Simulation summary

PBE run on C3NTi4 in R-3m, #166, neutral titanium monovacancy (VTi) (next to 6 C), simulation box of 32 atoms finished: density of states within about 0.4 eV of the Fermi level = 0.274 states/eV per atom
PET-OMAD-S (machine-learned potential) run on magnesium metavanadate in C2/m, #12 finished: volume = 13 Å³ per atom [experimental value: volume 11.28 Å³/atom (diffraction)]
PBE run on MoReS4 in Cm finished: density of states within about 0.2 eV of the Fermi level = 0.436 states/eV per atom
SevenNet-l3i5 (machine-learned potential) run on α-hafnium nitride bromide, neutral nitrogen antisite on the bromine site (NBr), relative to the pure elements, supercell of 24 atoms (remark: doubtful: it includes the strain energy of another functional's geometry) finished: defect formation energy = 4.5 eV
LDA run on ordered Al0.75In0.25N in Pmmm, #47 finished: highest zone-centre vibration of the computed cell = 744.7 cm⁻¹
LDA run on ordered Al0.75Ga0.25N in Cm, #8 finished: volume = 10 Å³ per atom
vdW-DF2 run on rock-salt TiC in Fm-3m, (110) surface, 15.3 Å film (remark: doubtful: it includes the strain energy of another functional's geometry) finished: surface energy = 3.3 J/m² [experimental value: TiC (Fm-3m): mean surface energy 1.19 J/m² (polycrystal)]
r2SCAN run on AgAl3La in I4mm, #107 finished: density of states within about 0.4 eV of the Fermi level = 0.281 states/eV per atom
PBEsol run on dhcp aluminum in P63/mmc, #194, (0001) face, 11.8 Å slab finished: work function = 4.1 eV [experimental value: Al (α-Al, fcc, Fm-3m): work function 4.28 eV]
r2SCAN+D3(BJ) run on HfTaTe4 in P2/m, #10, nanosheet, layer count 4 finished: density of states within about 0.2 eV of the Fermi level = 0.470 states/eV per atom
HSE06 run on InN3ScY in Imm2, #44, (010) face, 7.1 Å slab finished: computed band gap = 2.3 eV
PBE+D3(BJ) run on ordered PtS0.4Se1.6 in P-3m1, #164 finished: density of states within about 0.4 eV of the Fermi level = 0.252 states/eV per atom
r2SCAN run on zinc-blende SnC in F-43m, (110) surface, 5.4 Å film, hydrogen-capped finished: computed band gap = 2.6 eV
MACE-MPA-0 (machine-learned potential) run on Heusler Ag2InLi in Fm-3m, #225, substitutional gallium on the lithium site (GaLi), 1/8 substitution finished: substitution energy = 0.9 eV
PBEsol run on MoNTi in I41md, #109 finished: elastic constant C33 = 171.5 GPa, elastic constant C44 = 91.43 GPa
PBE run on AlPt in P4/mmm, #123, (101) face, 12.8 Å slab finished: mean distance to the nearest neighbour = 2.612 Å, distance between the film's outermost nuclei = 10.78 Å, shortest distance between two atoms = 2.532 Å
PBEsol run on ordered W0.875Mo0.125 in P-4m2, #115, neutral molybdenum monovacancy (VMo), supercell size: 32 atoms, chemical potential limit: Mo-rich finished: defect formation energy = 3.9 eV
PBEsol run on CuCrS2 in R3m, neutral Cr-on-Cu antisite, 28-atom cell, from the pure elements finished: defect formation energy = 0.7 eV
PBE+D3(BJ) run on 3R-tungsten disulphide in R3m, #160, nanosheet, layer count 3 finished: cleavage energy = 0.6 J/m²
RPBE run on cubic cadmium selenide in F-43m, #216, (110) face, 8.6 Å slab finished: ionization potential = 5.6 eV [experimental value: CdSe (wurtzite, P63mc): ionisation energy 6.62 eV ((110) face, photothreshold)]
r2SCAN run on SrHBr in P4/nmm, Te substituting for Br, 1 in 16 finished: lattice constant a = 4.242 Å, lattice constant c = 7.359 Å, mean distance from the doped site to its 9 nearest neighbours = 3.281 Å, change in volume per atom = 1.242 %
PBE run on ordered SnAs0.75P0.25 in Pm-3m, #221 finished: energy of formation = 0.0 eV per atom
PBE+D3 run on θ-Al2O3 in C2/m, (100) surface, 22.9 Å film finished: electron affinity = 2.5 eV [experimental value: Al2O3 (amorphous): electron affinity 3 eV]
LDA run on ClH2Sc in P6/mmm, #191, (11-20) face, 5.4 Å slab finished: ionization potential = 4.5 eV